Computed values

Sr3MoO6 in C2/m, at 5 GPa by r²SCAN -> volume 14.3 Å³ per atom
tetragonal Pt2Ag7 in I4/mmm, No. 139 by EAM (force field) -> elastic constant C44 48.93 GPa, Poisson's ratio (Hill average) 0.353, longitudinal speed of sound in a polycrystal 3.623 km/s, transverse speed of sound in a polycrystal 1.727 km/s, elastic Debye temperature 228.3 K
tetragonal ordered PbSe0.5S0.5 in P4/mmm, No. 123, -0.75% biaxial strain parallel to (001) by PBEsol -> energy relative to the unstrained cell 1.561 meV/atom, mean in-plane stress, positive in tension -1.202 GPa
trigonal GaIn7Se5S3 in P3m1, No. 156, P = 4.5 GPa by r2SCAN+D3(BJ) -> volume 24.9 Å³ per atom
rock-salt indium antimonide, P = 1 GPa by rSCAN -> volume 27.7 Å³ per atom [lab value: InSb (F-43m) at ambient pressure: volume = 33.98 Å³/atom (diffraction)]
C10H10Au2Cl2N2S2 in P-1 by r2SCAN+rVV10 -> formation energy -0.08 eV per atom
cubic Co3Ge in Pm-3m, No. 221 by PET-OMat-S (machine-learned potential) -> bulk modulus 169 GPa
CsTl2TaSe4 in I-42m by GAM (remark: without LO-TO splitting) -> highest zone-center phonon frequency 255 cm⁻¹
In3S4 in Cmmm by HSE06 -> density of states within about 0.2 eV of the Fermi level 0.116 states/eV per atom
rhombohedral Al3Cu3Ni in R3m, No. 160 by AM05 -> calculated band gap 0.00 eV
InScAl2N4 in I-4m2, on the lattice of YScAl2N4 by r²SCAN -> hole mass (harmonic mean over directions) 0.407 m_e
cubic AuHf3N in Pm-3m, No. 221, +2% (110) biaxial strain, out-of-plane dimension fixed by PET-OMat-S (machine-learned potential) -> energy relative to the unstrained cell 15.57 meV/atom, mean in-plane stress, positive in tension 6.996 GPa
tetragonal Cr5B3 in I4/mcm, No. 140, under +2.25% shear between [001] and [100] by PBEsol -> density of states within about 0.4 eV of the Fermi level 0.797 states/eV per atom, energy relative to the unstrained cell 3.190 meV/atom, shear stress 5.052 GPa
tetragonal In2Ta3Zr3 in I4mm, No. 107, with the lattice vectors of Ta3Nb3In2 by AM05 -> density of states within about 0.2 eV of the Fermi level 0.747 states/eV per atom
Ga2SbP in Pmc21, on the lattice of Ga2AsP by GAM -> calculated band gap 0.57 eV
rhombohedral Zn3HgS3Te in R3m, No. 160, +1.6% biaxial strain parallel to (0001) by r²SCAN -> energy relative to the unstrained cell 3.945 meV/atom, mean in-plane stress, positive in tension 1.733 GPa